First-principles data

Formula; Symmetry; lab value; Method; Calculated band gap [eV]
hexagonal Cr(NH2)3; P63/m; -; r²SCAN+rVV10; 2.33
As2O3; C2; As2O3 (phase not stated): band gap 4.0 eV; HSE06; 4.68
rhombohedral CsBaF3; R3c; -; HSE06; 7.60
GdBi2O4Cl; P4/mmm; band gap 2.34 eV (powder, diffuse reflectance); r2SCAN; 1.79